hcp Hf in P6_3/mmc, #194, +2% axial strain in the [11-20] direction by PET-OMAD-S (machine-learned potential) -> energy relative to the unstrained cell 2.728 meV/atom, uniaxial stress, positive in tension 1.988 GPa
fcc Cu by GGA-PBEsol -> density of states within about 0.2 eV of the Fermi level 0.308 states/eV per atom, mean Fermi velocity 10.72 10⁵ m/s, Young's modulus (Hill average) 168.0 GPa, elastic constant C11 215.8 GPa, elastic constant C12 155.3 GPa, elastic constant C44 101.6 GPa; vs experiment: Young's modulus = 117 GPa (bulk material), C11 = 169 GPa (cubic, single crystal, 298 K, adiabatic), C12 = 122 GPa (cubic, 298 K), C44 = 75.8 GPa (fcc, single crystal, 298 K)
MnZn in Pm-3m by GGA-PBEsol -> density of states within about 0.2 eV of the Fermi level 0.514 states/eV per atom, mean Fermi velocity 2.812 10⁵ m/s, spin polarisation near the Fermi level -50.84 %, largest spin moment on one atom 2.787 μB, Drude plasma energy (mean over directions) 4.036 eV, resistivity times mean free path, ρλ (mean over directions) 14.54 10⁻¹⁶ Ω m²; vs experiment: Mn0.50Zn0.50 (alloy, β1, CsCl type, Pm-3m): ordered moment = 3.4 μB (for Mn, canted, total Mn moment, neutron diffraction)
ordered Hf0.2Zr0.8O2 in R-3m, #166, at a pressure of 9 GPa by GGA-PBE -> computed band gap 3.4 eV
intermetallic TiRu2Al in P4/mmm, #123, +3% axial strain in the [001] direction by GGA-PBE -> lowest optical phonon at the zone centre (negative if imaginary) 147.5 cm⁻¹
NiAlF5 in C2/m, +1.6% biaxial strain in the (001) plane, other dimensions held by GGA-PBEsol -> magnetic moment 0.0 μB per atom
Ga2 Se2 Te1 in R3m, #160 by MACE-MPA-0 (machine-learned potential) (remark: doubtful: it includes the strain energy of another functional's geometry) -> formation energy -0.4 eV per atom
beta-GaSe in P6_3/mmc, #194, biaxial ε∥ = -2.25%, (0001) plane by r²SCAN+D3(BJ) (remark: without LO-TO splitting) -> highest zone-center phonon 328 cm⁻¹; vs experiment: unstrained GaSe (hexagonal layered (beta), P63/mmc): highest zone-centre phonon = 306.4 cm⁻¹ (single crystal, Raman scattering)
Bi5 Sb1 Te6 in P3m1, #156 by GFN1-xTB (tight binding) -> shear modulus (Hill average) 21.46 GPa, Young's modulus (Hill average) 57.85 GPa, elastic constant C11 99.32 GPa, elastic constant C12 37.33 GPa, elastic constant C13 54.56 GPa, elastic constant C33 78.23 GPa
GaAlAs2 in Cm, -1.6% uniaxial strain along [100] by HSE06@PBE -> computed smallest direct gap 1.834 eV
sodium silver telluride NaAgTe in P4/nmm, #129 by DFT-LDA (remark: without LO-TO splitting) -> highest zone-center phonon 159 cm⁻¹
sodium chromium oxide NaCrO2 in C2/m, #12, biaxial ε∥ = +1.5%, (001) plane by GGA-PBEsol -> computed band gap 1.5 eV
intermetallic MnFe2Ni3 in Pmmm, #47, biaxial ε∥ = -2.4%, (100) plane by GGA-PBEsol -> lattice constant a 2.490 Å, lattice constant b 3.457 Å, lattice constant c 7.214 Å, density 9.162 g/cm³, mean distance to the nearest neighbour 2.403 Å, shortest distance from Ni to its first shell of neighbours 2.397 Å
Nb2Se2STe, sheet by GGA-PBEsol -> computed band gap 0.0 eV
Ge1 Hf2 O8 Si1 in I-4, #82 by SevenNet-l3i5 (machine-learned potential) -> volume 10 Å³ per atom
Al1 O6 Sb2 Sc1 in C2/m, #12, using the Sb2FeAlO6 cell parameters by GGA-PBEsol -> mean distance to the nearest neighbour 1.899 Å, mean distance from the Sc site to its 6 nearest neighbours 1.944 Å
titanium tantalum carbide TiTaC2 in R-3m, #166 by RPBE -> density of states within about 0.2 eV of the Fermi level 0.293 states/eV per atom, mean Fermi velocity 6.860 10⁵ m/s
ordered Hg0.5Zn0.5Te in R-3m, #166 by r2SCAN meta-GGA (remark: doubtful) -> lattice constant c 20.66 Å
ordered SnS0.5Se0.5 in Amm2, #38 by rev-vdW-DF2 -> lattice constant a 4.194 Å, lattice constant b 4.186 Å, lattice constant c 11.62 Å, density 5.675 g/cm³, mean distance to the nearest neighbour 2.671 Å, shortest distance from Se to its first shell of neighbours 2.740 Å
intermetallic PtFeCo3Ni3 in P4mm, #99, biaxial ε∥ = -0.5%, (001) plane by GGA-PBE -> volume 12 Å³ per atom
barium tin oxide BaSn3O4, sheet by GGA-PBEsol -> computed smallest direct gap 1.889 eV
Cu1 Na2 O4 Sb1 in P-6m2, #187 by SevenNet-0 (machine-learned potential) -> volume 14 Å³ per atom
8H-ZnS in P6_3mc, #186, biaxial ε∥ = -1.6%, (0001) plane by PET-OMAD-S (machine-learned potential) -> volume 19 Å³ per atom; vs experiment: unstrained ZnS (8-layer polytype, P63mc): volume = 19.71 Å³/atom (diffraction)
iron nickel oxide FeNi2O3 in P-3m1, #164 by GGA-PBE -> computed band gap 0.0 eV
tetragonal Ruddlesden-Popper Sr3Hf2O7, -2.4% axial strain in the [110] direction by GGA-PBE -> electron effective mass 0.51 electron masses
Pr3FeGeSi in Pnma by GGA-PBE -> formation energy -0.5 eV per atom
Cd1 Ge1 O6 Zn4 in Cm, #8 by r2SCAN meta-GGA -> computed smallest direct gap 1.616 eV
B6 In1 P2 Sb5 in R3m, #160 by GGA-PBEsol -> density 5.607 g/cm³, mean distance to the nearest neighbour 2.186 Å, lattice constant a 3.491 Å, lattice constant c 71.57 Å, mean distance from the B site to its 4 nearest neighbours 2.164 Å
TaCoCu in Imma by EAM (force field) -> volume 13 Å³ per atom
Al1 B5 N6 in R3, #146, +2% axial strain in the [0001] direction by HSE06@PBE -> computed smallest direct gap 6.990 eV
zirconium vanadium nitride ZrVN2 in P4/mmm, #123 by r2SCAN meta-GGA (remark: doubtful) -> spin polarisation near the Fermi level 47.79 %, largest spin moment on one atom 1.795 μB
Ga1 Ge2 In1 Te5 in P3m1, #156 by rev-vdW-DF2 -> formation energy -0.2 eV per atom